Calculated properties

When titanium tin carbide MAX phase (P6_3/mmc) is calculated with revPBE, the bulk modulus B is 129 GPa. In experiments on it, the bulk modulus is 152 GPa (MAX phase).

When dicalcium magnesium disilicate (P-42_1m) is calculated with r2SCAN0, the C33 is 171 GPa, the C44 is 30.1 GPa and the C66 is 66.7 GPa. Experiment gives Ca2MgSi2O7 (P-421m) a C33 of 151 GPa (295 K, piezoelectric resonance), a C44 of 30 GPa (295 K, piezoelectric resonance) and a C66 of 54 GPa (295 K, piezoelectric resonance).

We ran r2SCAN on barium disilicate (Pnma) (using the r2SCAN-rVV10 relaxed structure) and found that its clamped-ion dielectric permittivity ε(∞) is 2.65.

We ran BLYP on LiSn2As2 (R-3m) and found that its cell length a is 4.145 Å and its c-axis lattice parameter is 26.995 Å.

When Heusler Mn2VAl is calculated with rVV10, the net spin moment is 0.50 Bohr magnetons per atom. Measurements on Mn2VAl (Fm-3m) find a net moment of 0.485 μB/atom (at 5 K, by magnetisation measurements).

We ran vdW-DF2 on OsTe2 (Pa-3) and found that its ΔE_f is 0.07 eV atom⁻¹.

We ran G0W0@r2SCAN on NaAsS2 (P2_1/c) (r²SCAN-relaxed geometry) and found that its calculated minimum direct energy gap is 2.52 eV. Measurements on it find a band gap of 2.23 eV.

When BaMn2Sb2 (I4/mmm) is calculated with r2SCANh, the average volume per atom is 28.8 A^3/atom.

We ran HSE06 on common salt (r²SCAN-relaxed geometry) and found that its calculated minimum direct energy gap is 6.56 eV. In experiments on it, the band gap is 8.5 eV (NaCl type).

When Pb4V2O4(Se2O5)(SeO3)4 (Fdd2) is calculated with PBE0, the cell length a is 12.225 Å, the lattice parameter b is 25.807 Å and the c-axis lattice parameter is 13.434 Å. When it is measured, a = 12.215, b = 25.029, c = 13.015 Å (296 K, diffraction, on the paper's own axes).

When B1 sodium bromide is calculated with r2SCAN, the cohesive energy is 3.02 eV atom⁻¹. In experiments on it, the cohesive energy is 2.95 eV per atom.

We ran r2SCAN on inyoite (CaB3O3(OH)5·4H2O) and found that its cohesive energy is 4.57 eV atom⁻¹.